r²SCAN predicts that Sr2PdGa3 (P-6m2) has a phonon-limited resistivity at 300 K of 31.1 μΩ cm.
HSE06+D3 predicts that Al2Mg2Te4Se (P-3m1, No. 164) (uniaxially strained by +1% along [1-100]) (remark: doubtful: the cell may not be fully relaxed) has a lattice constant a of 4.156 Å, a lattice constant c of 17.19 Å, a density of 4.502 g/cm³, a mean distance to the nearest neighbour of 2.648 Å and a mean transverse strain of -0.504 %.
r²SCAN gives ordered ZnS0.6Se0.4 (Cm, No. 8) an energy of formation of -0.93 eV/atom.
HSE gives KFe2IO6 (R3) a density of 4.662 g/cm³, a mean distance to the nearest neighbour of 1.931 Å, a lattice constant a of 5.571 Å, a lattice constant c of 14.86 Å and a mean distance from the K site to its 6 nearest neighbours of 2.699 Å.
rigid-ion Morse (force field) predicts that CaSr2O3 (P-3m1, No. 164) (+1% biaxial strain parallel to (0001)) has a lowest optical phonon at the zone centre (negative if imaginary) of 109.3 cm⁻¹.
r²SCAN+rVV10 predicts that AlLa2Te (P4/mmm, No. 123) (fixed La2GaTe cell) has a density of states within about 0.2 eV of the Fermi level of 0.761 states/eV per atom and a mean Fermi velocity of 3.417 10⁵ m/s.
r²SCAN predicts that SnS3 (P4/mmm, No. 123) has a computed band gap of 0.00 eV.
WC gives GaPO4 (I-4, No. 82) a volume of 14.1 Å³/atom. In the lab, GaPO4 (P3121) shows a volume of 12.60 Å³/atom (173 K, diffraction).
HSE predicts that GaAgCl3Br (P1, No. 1) (uniaxially strained by -2% along [100]) has a computed smallest direct gap of 4.721 eV.
r²SCAN+rVV10 predicts that ZrTaSe3Te (P3m1) (at 4 GPa) (remark: without LO-TO splitting) has a top optical phonon of 277 cm-1.
WC gives MnIn (Pm-3m) (remark: not the ground state) a net moment of 1.69 μB/atom.
HSE gives magnetite (Fe3O4) (under an applied pressure of 5 GPa) (remark: doubtful: the run may have ended in a false, metastable or unconverged electronic or spin state) a net moment of 2.00 μB/atom. In experiments on Fe3O4 (Fd-3m) at ambient pressure, the saturation moment per atom is 0.6 μB (0 K).